Computed values

| Compound | Space group | Case | experiment | Method | Remark | Result |
|---|---|---|---|---|---|---|
| Ga2LaAg3O6 | C2/m | -2% uniaxial strain along [100] | - | HSE | - | a-axis lattice constant 5.468 angstrom; cell parameter along the b axis 9.766 angstrom; lattice constant c 6.499 angstrom; crystallographic density Dx 6.948 g cm⁻³; average nearest-neighbor distance 2.060 angstrom; minimum distance from Ag to its nearest neighbors 2.077 angstrom |
| MnCuOF3 | P21 | - | - | PBE+U | - | a-axis lattice constant 5.226 angstrom; cell parameter along the b axis 4.898 angstrom; lattice constant c 6.423 angstrom; angle β between the conventional lattice vectors a and c 111.5 ° |
| ZnHg2Cd3Te6 | Cm | +1.5% biaxial strain in the (001) plane | - | r²SCAN | - | a-axis lattice constant 20.27 angstrom; cell parameter along the b axis 4.657 angstrom; lattice constant c 9.090 angstrom; crystallographic density Dx 6.247 g cm⁻³; average nearest-neighbor distance 2.789 angstrom; minimum distance from Zn to its nearest neighbors 2.673 angstrom |
| HfTi5Si4 | P4/m | - | - | r²SCAN | - | a-axis lattice constant 6.779 angstrom; lattice constant c 3.397 angstrom; crystallographic density Dx 5.639 g cm⁻³; average nearest-neighbor distance 2.527 angstrom |
| Sn5SSe3Te | I4mm | +2% uniaxial strain along [001] | - | HSE | - | a-axis lattice constant 4.270 angstrom; lattice constant c 31.30 angstrom; crystallographic density Dx 5.762 g cm⁻³; average nearest-neighbor distance 2.827 angstrom; minimum distance from Te to its nearest neighbors 3.063 angstrom; distance from tellurium to the furthest atom in its first coordination sphere 3.456 angstrom |
| Sn4Ge5Si5 | R3m | +2% biaxial strain in the (0001) plane | - | r²SCAN | - | a-axis lattice constant 4.225 angstrom; lattice constant c 70.45 angstrom; crystallographic density Dx 4.475 g cm⁻³; average nearest-neighbor distance 2.515 angstrom; minimum distance from Ge to its nearest neighbors 2.405 angstrom; distance from germanium to the furthest atom in its first coordination sphere 2.653 angstrom |
| BaF2 | P63/mmc | at 16 GPa | BaF2 (Fm-3m) at ambient pressure: density 4.9 g/cm³ (single crystal, Ce-activated) | r²SCAN | - | a-axis lattice constant 4.248 angstrom; lattice constant c 5.446 angstrom; crystallographic density Dx 6.841 g cm⁻³; average nearest-neighbor distance 2.543 angstrom; minimum distance from Ba to its nearest neighbors 2.453 angstrom; distance from barium to the furthest atom in its first coordination sphere 2.453 angstrom |
| Co5Pd2Ni | R3m | - | - | GGA-PBEsol | - | a-axis lattice constant 2.562 angstrom; lattice constant c 49.21 angstrom; crystallographic density Dx 10.09 g cm⁻³; average nearest-neighbor distance 2.461 angstrom |
| Ni3Pt4CoSi4 | Pm | - | - | r²SCAN | - | a-axis lattice constant 5.881 angstrom; cell parameter along the b axis 3.678 angstrom; lattice constant c 7.029 angstrom; crystallographic density Dx 12.32 g cm⁻³; average nearest-neighbor distance 2.306 angstrom; angle β between the conventional lattice vectors a and c 91.98 ° |
| tetragonal GaAgS2 | - | - | a = 5.755 Å, density 4.58 g/cm³ | HSE | - | a-axis lattice constant 5.761 angstrom; crystallographic density Dx 4.623 g cm⁻³; average nearest-neighbor distance 2.359 angstrom |
| ZrSnO3 | Amm2 | -0.5% biaxial strain in the (010) plane | - | HSE | - | a-axis lattice constant 4.044 angstrom; cell parameter along the b axis 5.922 angstrom; lattice constant c 6.005 angstrom; crystallographic density Dx 5.957 g cm⁻³; average nearest-neighbor distance 2.041 angstrom; minimum distance from O to its nearest neighbors 2.001 angstrom |
| Sn4Ge4SeSTe6 | P-1 | +2.4% biaxial strain in the (001) plane | - | r²SCAN | - | a-axis lattice constant 7.621 angstrom; cell parameter along the b axis 8.749 angstrom; lattice constant c 8.583 angstrom; crystallographic density Dx 5.851 g cm⁻³; average nearest-neighbor distance 2.895 angstrom; minimum distance from S to its nearest neighbors 2.864 angstrom |
| AlGa3BSb5 | R3m | - | - | r²SCAN | - | a-axis lattice constant 4.224 angstrom; lattice constant c 52.10 angstrom; crystallographic density Dx 5.294 g cm⁻³; average nearest-neighbor distance 2.544 angstrom; minimum distance from Ga to its nearest neighbors 2.614 angstrom; distance from gallium to the furthest atom in its first coordination sphere 2.645 angstrom |
| W2Eu5B6 | R-3m | - | - | PBE+U | - | a-axis lattice constant 5.590 angstrom; lattice constant c 28.18 angstrom |
| CaSrS2O8 | R-3 | +1.6% uniaxial strain along [0001] | - | HSE | - | a-axis lattice constant 4.954 angstrom; lattice constant c 22.35 angstrom; crystallographic density Dx 3.353 g cm⁻³; average nearest-neighbor distance 1.658 angstrom; minimum distance from O to its nearest neighbors 1.467 angstrom; distance from oxygen to the furthest atom in its first coordination sphere 1.468 angstrom |
| MoWNb | C2/m | - | - | r²SCAN | - | a-axis lattice constant 9.606 angstrom; cell parameter along the b axis 4.523 angstrom; lattice constant c 5.563 angstrom; crystallographic density Dx 12.54 g cm⁻³; average nearest-neighbor distance 2.755 angstrom; angle β between the conventional lattice vectors a and c 125.3 ° |
| La4N2O3 | C2/m | +0.8% biaxial strain in the (001) plane | - | HSE | - | a-axis lattice constant 12.28 angstrom; cell parameter along the b axis 3.713 angstrom; lattice constant c 9.337 angstrom; crystallographic density Dx 6.022 g cm⁻³; average nearest-neighbor distance 2.400 angstrom; minimum distance from N to its nearest neighbors 2.329 angstrom |
| Be3Zn3S4Te2 | P3m1 | +0.75% biaxial strain in the (0001) plane | - | HSE | - | a-axis lattice constant 3.851 angstrom; lattice constant c 18.69 angstrom; crystallographic density Dx 4.197 g cm⁻³; average nearest-neighbor distance 2.260 angstrom; minimum distance from Zn to its nearest neighbors 2.341 angstrom; distance from zinc to the furthest atom in its first coordination sphere 2.641 angstrom |
| CuNbO3 | C2/m | +1.5% uniaxial strain along [001] | CuNbO3 (C2/m): a = 9.499, b = 8.439, c = 6.768 Å (powder X-ray diffraction, on the paper's own axes) | r²SCAN | - | a-axis lattice constant 9.520 angstrom; cell parameter along the b axis 8.521 angstrom; lattice constant c 6.850 angstrom; crystallographic density Dx 4.888 g cm⁻³; average nearest-neighbor distance 1.844 angstrom; minimum distance from Cu to its nearest neighbors 1.800 angstrom |
| TiMoCo3Pt3 | P-4m2 | -1.5% biaxial strain in the (001) plane | - | GGA-PBEsol | - | a-axis lattice constant 3.681 angstrom; lattice constant c 7.700 angstrom; crystallographic density Dx 14.42 g cm⁻³; average nearest-neighbor distance 2.600 angstrom; minimum distance from Pt to its nearest neighbors 2.596 angstrom; distance from platinum to the furthest atom in its first coordination sphere 2.733 angstrom |
| NiV | P4/mmm | - | - | r²SCAN | - | a-axis lattice constant 2.502 angstrom; lattice constant c 3.710 angstrom; crystallographic density Dx 7.841 g cm⁻³; average nearest-neighbor distance 2.502 angstrom; minimum distance from Ni to its nearest neighbors 2.502 angstrom; distance from nickel to the furthest atom in its first coordination sphere 2.563 angstrom |
| SiBr4 | I-43m | - | - | HSE06+D3 | doubtful: two programs disagree under rev-vdW-DF2 | a-axis lattice constant 7.573 angstrom |
| BiYLa2Te2 | Imm2 | +2.4% uniaxial strain along [001] | - | r²SCAN | - | a-axis lattice constant 4.475 angstrom; cell parameter along the b axis 6.459 angstrom; lattice constant c 14.00 angstrom; crystallographic density Dx 6.819 g cm⁻³; average nearest-neighbor distance 3.187 angstrom; minimum distance from Te to its nearest neighbors 3.155 angstrom |
| V2GaInO8 | P-1 | - | - | r²SCAN | - | a-axis lattice constant 4.610 angstrom; cell parameter along the b axis 5.603 angstrom; lattice constant c 9.746 angstrom; crystallographic density Dx 5.486 g cm⁻³; average nearest-neighbor distance 1.820 angstrom |
| C18H8B2N4O4 | P-1 | - | a = 5.962, b = 6.024, c = 12.686 Å (single crystal, 173 K, single-crystal X-ray diffraction, on the paper's own axes) | r²SCAN+D3(BJ) | doubtful: two programs disagree under rVV10 | a-axis lattice constant 5.824 angstrom |
| CaGe2O5 | P-1 | +1% biaxial strain in the (010) plane | CaGe2O5 (P-1): c = 6.862 Å (powder X-ray diffraction, on the paper's own axes); unstrained CaGe2O5 (phase not stated): density 4.86 g/cm³ | HSE | - | a-axis lattice constant 5.509 angstrom; cell parameter along the b axis 5.505 angstrom; lattice constant c 6.970 angstrom; crystallographic density Dx 4.749 g cm⁻³; average nearest-neighbor distance 1.840 angstrom; minimum distance from Ca to its nearest neighbors 2.294 angstrom |
| IrBaK2O4 | I-4m2 | - | - | HSE | - | a-axis lattice constant 6.327 angstrom; lattice constant c 7.105 angstrom; crystallographic density Dx 5.509 g cm⁻³; average nearest-neighbor distance 2.230 angstrom |
| Sr2YSbO6 | P21/c | at 8 GPa | - | r²SCAN | - | a-axis lattice constant 5.731 angstrom; cell parameter along the b axis 5.767 angstrom; lattice constant c 9.919 angstrom; crystallographic density Dx 5.966 g cm⁻³; average nearest-neighbor distance 2.095 angstrom; mean Sb-site bond distance (CN = 6) 1.970 angstrom |
| NbSi2C3 | P3m1 | at 6 GPa | - | r²SCAN | - | a-axis lattice constant 3.126 angstrom; lattice constant c 15.98 angstrom; crystallographic density Dx 4.546 g cm⁻³; average nearest-neighbor distance 1.922 angstrom; minimum distance from C to its nearest neighbors 1.870 angstrom; distance from carbon to the furthest atom in its first coordination sphere 2.055 angstrom |
| AgLa4S7 | C2/m | - | - | r²SCAN | - | a-axis lattice constant 15.37 angstrom; cell parameter along the b axis 4.892 angstrom; lattice constant c 10.71 angstrom; crystallographic density Dx 4.866 g cm⁻³; average nearest-neighbor distance 2.685 angstrom; angle β between the conventional lattice vectors a and c 131.2 ° |
| M'-YTaO4 | P2/c | - | a = 5.109, c = 5.296 Å (powder, synchrotron X-ray diffraction, on the paper's own axes); YTaO4 (M' monoclinic, P2/c): density 7.55 g/cm³ (lightly doped phosphor) | HSE | - | a-axis lattice constant 5.111 angstrom; cell parameter along the b axis 5.474 angstrom; lattice constant c 5.292 angstrom; crystallographic density Dx 7.537 g cm⁻³; average nearest-neighbor distance 1.971 angstrom; angle β between the conventional lattice vectors a and c 96.51 ° |
| C4H5N3O5 | P-1 | - | a = 6.302, b = 6.923, c = 8.233 Å (single crystal, 170 K, single-crystal X-ray diffraction, on the paper's own axes) | r²SCAN+D3(BJ) | - | a-axis lattice constant 6.184 angstrom; cell parameter along the b axis 6.842 angstrom; lattice constant c 8.132 angstrom; crystallographic density Dx 1.827 g cm⁻³; average nearest-neighbor distance 1.137 angstrom |